DFT results

anatase (TiO2) ((001) plane strained biaxially by +0.8%) was studied in PBEsol, where its V/N equals 11.4 Å³ per atom. Measurements on unstrained TiO2 (I41/amd) find a volume of 11.35 Å³/atom (298 K, diffraction). Ga4LuN5 (No. 87) was studied in PET-OMAD-S+D3(BJ) (machine-learned potential), where its V/N equals 10.0 Å³ per atom. La4CuIn3 (Pmm2) (+0.5% uniaxial strain along [010]) was studied in r2SCAN+D3(BJ), where its V/N equals 30.5 Å³ per atom. BiSc6Sb2S3 (No. 12) was studied in HSE06, where its V/N equals 21.3 Å³ per atom. Within PBEsol, B3P2Sb (No. 156) is found to have a V/N of 13.6 Å³ per atom. Within r2SCAN, Nb5Sc (No. 65) is found to have a V/N of 18.7 Å³ per atom. BaSrCaFeS6 (F-43m) was studied in r2SCAN, where its V/N equals 23.6 Å³ per atom. Within rev-vdW-DF2, Ti4Ta4SiGe3 (Amm2) is found to have a V/N of 17.0 Å³ per atom. Within PBEsol, Zn2SnSeS3 (Cm) is found to have a V/N of 22.6 Å³ per atom. Sr5AsP7 (No. 8) was studied in r2SCAN, where its V/N equals 26.3 Å³ per atom. Within PBEsol, Al2CO (No. 122) is found to have a V/N of 11.2 Å³ per atom. Zn3Mg2SSe4 (No. 160) ((10-10) plane strained biaxially by +1.6%) was studied in PBEsol, where its V/N equals 23.5 Å³ per atom. Within r2SCAN+rVV10, ZnPb3S3Te (No. 160) is found to have a V/N of 28.1 Å³ per atom. CuBa2O3 (No. 71) (under uniaxial strain of +1% in the [001] direction) was studied in PBEsol, where its V/N equals 16.6 Å³ per atom. Pb4SSe2Te (No. 10) was studied in GFN1-xTB (tight binding), where its V/N equals 26.3 Å³ per atom. Within HSE06, Ga4PSb3 (No. 8) ((001) plane strained biaxially by -1.6%) is found to have a V/N of 26.1 Å³ per atom. Al3ScInN5 (No. 160) was studied in r2SCAN, where its V/N equals 12.2 Å³ per atom. LiCu3 (Pm-3m) was studied in rev-vdW-DF2, where its V/N equals 12.0 Å³ per atom. YScN2 (R3m) was studied in PBEsol, where its V/N equals 12.7 Å³ per atom. AlBAs2 (No. 160) was studied in LDA, where its V/N equals 17.7 Å³ per atom. Within PBEsol, AlGaIn3N5 (No. 160) is found to have a V/N of 13.6 Å³ per atom. AlScCs2Te4 (No. 5) ((001) plane strained biaxially by +1%) was studied in LDA, where its V/N equals 38.9 Å³ per atom. Mg3Sb2 (No. 164) (under uniaxial strain of +0.5% in the [0001] direction) was studied in PBEsol+D3, where its V/N equals 25.2 Å³ per atom. Measurements on unstrained Mg3Sb2 (P-3m1) find a volume of 26.18 Å³/atom (diffraction). 1T-VSe2 (P-3m1) was studied in r2SCAN+rVV10, where its V/N equals 20.5 Å³ per atom. Within r2SCAN+SOC, body-centered tetragonal In ((100) plane strained biaxially by -1.5%) is found to have a V/N of 25.8 Å³ per atom. As measured, unstrained In (I4/mmm) has a volume of 26.14 Å³/atom (diffraction). Within LDA, AuBe2 (No. 227) is found to have a V/N of 10.5 Å³ per atom. TaRu5Al4 (P4/mmm) was studied in PET-OMat-S (machine-learned potential), where its V/N equals 14.1 Å³ per atom. Within r2SCAN, L12 Co3V is found to have a V/N of 10.5 Å³ per atom. When Co3V (P6/mmm) is measured, the volume is 11.21 Å³/atom (diffraction). zinc-blende GaAs (F-43m) was studied in r2SCAN, where its V/N equals 22.7 Å³ per atom. Experimentally, GaAs (F-43m) has a volume of 22.59 Å³/atom (diffraction). Within PBEsol+D3(BJ), InAl3Sb4 (Pmm2) is found to have a V/N of 29.8 Å³ per atom. CaSr3SiGeO8 (No. 5) was studied in HISS, where its V/N equals 14.9 Å³ per atom. Within PET-MAD-S 1.6 (machine-learned potential), SnCu6TeSe4S4 (No. 44) is found to have a V/N of 21.0 Å³ per atom.